{"formula": "alpha-GeTe", "sg": "R3m", "xc": "PBEsol", "volume [Å³ per atom]": 26.0, "experiment": "GeTe (Fm-3m): volume 27.27 Å³/atom (diffraction)"}
{"formula": "orthorhombic KScHf2O6", "sg": "Amm2, no. 38", "xc": "MACE-MPA-0 (machine-learned potential)", "volume [Å³ per atom]": 14.1}
{"formula": "In5P4As", "sg": "I-4", "xc": "PBE+D3", "volume [Å³ per atom]": 26.5}
{"formula": "rhombohedral LaVO3", "sg": "R-3c, no. 167", "xc": "r2SCAN", "volume [Å³ per atom]": 12.0, "experiment": "LaVO3 (Pnma): volume 12.08 Å³/atom (diffraction)"}